Calculated properties

PET-OMAD-S (machine-learned potential) gives Mg₄Hg₂TeS₅ (P1, triclinic) a bulk modulus B of 52 GPa. GGA-PBEsol predicts that Ti₂GeO₆ (P-31m, trigonal) has a bulk modulus B of 235 GPa. BEEF-vdW gives TaIrAuNi (I-4m2) a density of states N(E) averaged over approximately E_F ± 0.2 eV of 0.466 states/eV per atom and a mean Fermi velocity ⟨v_F⟩ of 4.278 10⁵ m/s. optB88-vdW gives FeIr₅ (Cmmm, orthorhombic) a density of states N(E) averaged over approximately E_F ± 0.4 eV of 1.089 states/eV per atom and a highest spin magnetic moment among all atomic sites of 2.420 Bohr magnetons. rMGGAC gives HHgOF (Pnma, orthorhombic) an electron effective mass of 0.42 m_e. LDA gives Nb₃CoAl₃Ga₂ (P-62m, hexagonal) a magnetization M of 0.00 μB per atom. HSE gives Ni₃Sb (Pm-3m, cubic) a softest optical mode frequency at q = 0 (negative if unstable) of 151.3 cm-1. GGA-PBEsol predicts that Nb₄AsP₃ (C2, monoclinic) has a calculated energy band gap of 0.00 eV. r²SCAN predicts that Tl₃BiTe₄ (I4/mmm, tetragonal) has a softest optical mode frequency at q = 0 (negative if unstable) of 13.63 cm-1. GGA-PBEsol predicts that half-Heusler HfIrSb has an electron effective mass of 0.21 m_e. r²SCAN gives Al₅PSb₄ (R3m, rhombohedral) a calculated minimum vertical band gap of 0.651 eV. HSE predicts that double perovskite Sr₂MgMoO₆ (I4/m, tetragonal) has a volume per atom of 12.2 Å³/atom. In experiments on Sr2MgMoO6 (P-1), the volume is 12.29 Å³/atom (diffraction). HISS predicts that ScHfC₂ (P6₃/mmc, hexagonal) has a calculated energy band gap of 0.00 eV. GGA-PBEsol gives SrZnGaGe₂ (I-4m2, tetragonal) (remark: without LO-TO splitting) a highest phonon wavenumber at q = 0 (without LO–TO splitting) of 218 cm-1. HSE gives K₂PbSnCl₆ (R3, rhombohedral) a calculated energy band gap of 3.70 eV. PET-OMat-S (machine-learned potential) gives AuCoP (P4/nmm, tetragonal) a softest optical mode frequency at q = 0 (negative if unstable) of 15.87 cm-1. HSE predicts that Ca₄Zr₃O₁₀ (I4/mmm, tetragonal) has a volume per atom of 14.0 Å³/atom. vdW-DF2 gives BaGeO (R-3m) (on the lattice of BaGeF) a density of states N(E) averaged over approximately E_F ± 0.2 eV of 0.428 states/eV per atom. HSE06+D3(BJ) gives γ-SeO₂ (remark: without LO-TO splitting) a highest phonon wavenumber at q = 0 (without LO–TO splitting) of 969 cm-1. GGA-PBEsol predicts that TaZrMo2P4 (Amm2) has a density of states N(E) averaged over approximately E_F ± 0.2 eV of 0.313 states/eV per atom, a Voigt–Reuss–Hill shear modulus of 122.4 GPa, an E_VRH of 305.2 GPa, a ν_H of 0.247, an aggregate compressional wave velocity V_P of 6.772 km/s and a transverse sound velocity v_t of the polycrystalline aggregate of 3.925 km/s. MACE-MPA-0 (machine-learned potential) predicts that MgScRu (P-62m, hexagonal) has an elastic modulus C44 of 49.80 GPa, a ν_H of 0.357, an aggregate compressional wave velocity V_P of 5.264 km/s, a transverse sound velocity v_t of the polycrystalline aggregate of 2.479 km/s and a Θ_D (elastic) of 317.7 K. GGA-PBEsol predicts that YLaSi₂ (Pmc2₁, orthorhombic) (constrained to the CaLaSi₂ lattice) has a density of states N(E) averaged over approximately E_F ± 0.2 eV of 0.680 states/eV per atom. r2SCAN+D3(BJ) predicts that CuSe (Pmmn, orthorhombic) has a density of states N(E) averaged over approximately E_F ± 0.2 eV of 0.458 states/eV per atom. MACE-MPA-0 (machine-learned potential) gives Ga₃AlNSb₃ (Cm, monoclinic) a volume per atom of 24.5 Å³/atom. GGA-PBEsol predicts that Mg₃Cu₂In (P4/mmm, tetragonal) has a softest optical mode frequency at q = 0 (negative if unstable) of 58.40 cm-1. HSE predicts that CaCrOS (Cmc2₁, orthorhombic) (remark: doubtful) has a magnetization M of 0.00 μB per atom. LDA gives K2RbYI6 (R3) (remark: doubtful: it includes the strain energy of another functional's geometry) an E_form of -1.76 eV per atom. PET-OMat-S+D3(BJ) (machine-learned potential) predicts that LaYO₄ (Cm, monoclinic) (remark: without LO-TO splitting) has a highest phonon wavenumber at q = 0 (without LO–TO splitting) of 814 cm-1. HISS predicts that Ga₅SbAs₄ (I-4, tetragonal) has a volume per atom of 23.5 Å³/atom. HSE12s gives HfNiAg (I4mm) a calculated energy band gap of 0.00 eV. r²SCAN gives GaAs (P4₂/mnm, tetragonal) (+3.6% (001) biaxial strain) a volume per atom of 25.4 Å³/atom. As measured, unstrained GaAs (F-43m) has a volume of 22.59 Å³/atom (diffraction). PET-OMat-S (machine-learned potential) predicts that Hf₃ScPd₂Au₆ (I4mm, tetragonal) has a transverse sound velocity v_t of the polycrystalline aggregate of 1.910 km/s and a Θ_D (elastic) of 242.4 K.